{"compound": "4H-zinc sulphide", "space_group": "P6₃mc, #186", "system": "-1.6% biaxial strain in the (0001) plane", "method": "GGA-PBE", "strain normal to the (0001) plane [%]": 0.969}
{"compound": "cubic Si₃C₅", "space_group": "P-43m, #215", "method": "GGA-PBE", "remark": "without LO-TO splitting", "highest zone-center phonon [cm⁻¹]": 892}
{"compound": "orthorhombic YAlGe", "space_group": "Cmcm, #63", "method": "GGA-PBEsol", "formation energy [eV per atom]": -0.73}
{"compound": "monoclinic ScCu₂InO₄", "space_group": "C2/m, #12", "method": "AM05", "calculated smallest direct gap [eV]": 1.284}
{"compound": "ScInN2", "space_group": "R-3m", "method": "GGA-PBE", "electron effective mass [electron masses]": 0.71}
{"compound": "hexagonal AuCdSn₂", "space_group": "P-6m2, #187", "method": "SevenNet-l3i5 (machine-learned potential)", "formation energy [eV per atom]": -0.07}
{"compound": "B2 nickel monoaluminide", "space_group": "Pm-3m, #221", "system": "-0.75% biaxial strain in the (001) plane", "method": "EAM (force field)", "remark": "without LO-TO splitting", "highest zone-center phonon [cm⁻¹]": 327}
{"compound": "tetragonal BaCaHf₂O₆", "space_group": "I-42m, #121", "method": "HSE06@PBE", "calculated band gap [eV]": 5.94}
{"compound": "monoclinic Cd₆SSe₂Te₃", "space_group": "Cm, #8", "system": "-0.75% biaxial strain in the (001) plane", "method": "GGA-PBE", "energy relative to the unstrained cell [meV/atom]": 0.650, "mean in-plane stress, positive in tension [GPa]": -0.414}
{"compound": "rhombohedral In₃AlN₃As", "space_group": "R3m, #160", "method": "GGA-PBE", "volume [Å³ per atom]": 17.3}
{"compound": "trigonal Mo₃ReS₇Se", "space_group": "P3m1, #156", "method": "LDA", "magnetic moment [μB per atom]": 0.02}
{"compound": "rhombohedral ordered AlP₀.₅As₀.₅", "space_group": "R3m, #160", "method": "GGA-PBEsol", "remark": "doubtful: it includes the strain energy of another functional's geometry", "energy relative to the P3m1 structure [meV/atom]": -0.92}
{"compound": "brannerite-type cadmium metavanadate", "space_group": "C2/m, #12", "system": "+1% biaxial strain in the (010) plane", "method": "r2SCAN+rVV10", "hole mass (harmonic mean over directions) [m_e]": 1.160}
{"compound": "In2Ga4ScAlSe12", "space_group": "P1", "system": "-1.5% biaxial strain in the (010) plane", "method": "GGA-PBEsol", "electron effective mass [electron masses]": 0.17}
{"compound": "orthorhombic Fe₂MnAs₂O₁₀", "space_group": "Fddd, #70", "method": "PBE+U", "volume [Å³ per atom]": 12.0}
{"compound": "trigonal In₄Te₂SeS", "space_group": "P3m1, #156", "system": "-1.5% biaxial strain in the (0001) plane", "method": "PBE0", "calculated smallest direct gap [eV]": 1.589}
{"compound": "HfZrS4", "space_group": "C2/m", "method": "rev-vdW-DF2", "volume [Å³ per atom]": 22.2}
{"compound": "tetragonal Sr₂TiSnO₆", "space_group": "P4/mmm, #123", "method": "PET-OMAD-S+D3(BJ) (machine-learned potential)", "volume [Å³ per atom]": 12.3}
{"compound": "ZrAl3-type Pd₃In", "space_group": "I4/mmm, #139", "system": "started as I4/mmm (form 1)", "method": "r²SCAN", "volume [Å³ per atom]": 16.0}
{"compound": "cubic Co₂AgAl", "space_group": "Fm-3m, #225", "method": "EAM (force field)", "volume [Å³ per atom]": 13.8}
{"compound": "tetragonal Ru₂Ir₂Cu₃Al₇", "space_group": "P4mm, #99", "system": "+1.2% biaxial strain in the (100) plane", "method": "PET-OMAD-S (machine-learned potential)", "volume [Å³ per atom]": 13.2}
{"compound": "D022 HfAl3", "space_group": "I4/mmm", "experiment": "a = 3.893, c = 8.925 Å (D022)", "method": "GGA-PBE", "density [g/cm³]": 6.206, "mean distance to the nearest neighbour [Å]": 2.792, "lattice constant a [Å]": 3.948, "lattice constant c [Å]": 8.907, "mean distance from the Hf site to its 12 nearest neighbours [Å]": 2.914}
{"compound": "orthorhombic ordered Si₀.₅Ge₀.₅", "space_group": "Pmma, #51", "system": "-0.8% uniaxial strain along [001]", "experiment": "Si0.5Ge0.5 (diamond-type random alloy, Fd-3m): highest zone-centre phonon = 490 cm⁻¹ (film, 300 K, Raman scattering)", "method": "GGA-PBEsol", "remark": "without LO-TO splitting", "highest zone-center phonon [cm⁻¹]": 482}
{"compound": "cubic Cu₃In", "space_group": "Pm-3m, #221", "method": "GGA-PBE", "density [g/cm³]": 8.778, "mean distance to the nearest neighbour [Å]": 2.734, "lattice constant a [Å]": 3.866, "mean distance from the In site to its 12 nearest neighbours [Å]": 2.734}
{"compound": "cubic sodium arsenide (Na₃As)", "space_group": "Fm-3m, #225", "system": "-1.5% uniaxial strain along [110], other dimensions held", "method": "optB88-vdW", "lowest optical phonon at the zone centre (negative if imaginary) [cm⁻¹]": 96.89}
{"compound": "alpha-cesium fluorosulfite", "system": "-2% biaxial strain in the (001) plane", "method": "GGA-PBEsol", "volume [Å³ per atom]": 21.4}
{"compound": "LiRuN", "space_group": "P63mc", "method": "GGA-PBEsol", "formation energy [eV per atom]": -0.16}
{"compound": "WMoN2", "space_group": "P-6m2", "system": "P-6m2 order with 12% unlike pairs", "method": "vdW-DF-cx", "density of states within about 0.4 eV of the Fermi level [states/eV per atom]": 0.462}
{"compound": "rhombohedral PdNiSi₄", "space_group": "R-3m, #166", "method": "PET-OMat-S (machine-learned potential)", "remark": "doubtful: it relaxed to a cell whose proportions differ from the given one's by over 8%; without LO-TO splitting", "highest zone-center phonon [cm⁻¹]": 336}
{"compound": "orthorhombic IrSbSe", "space_group": "Pca2₁, #29", "system": "on the lattice of IrSbS", "method": "GGA-PBEsol", "remark": "doubtful", "mean electronic relative permittivity": 16.53}
{"compound": "orthorhombic AuAg₂Bi₂", "space_group": "Cmce, #64", "system": "-1.2% biaxial strain in the (100) plane", "method": "r²SCAN", "volume [Å³ per atom]": 23.3}
{"compound": "orthorhombic Ag₂PdO₂", "space_group": "Immm, #71", "method": "GGA-PBE", "remark": "without LO-TO splitting", "highest zone-center phonon [cm⁻¹]": 450}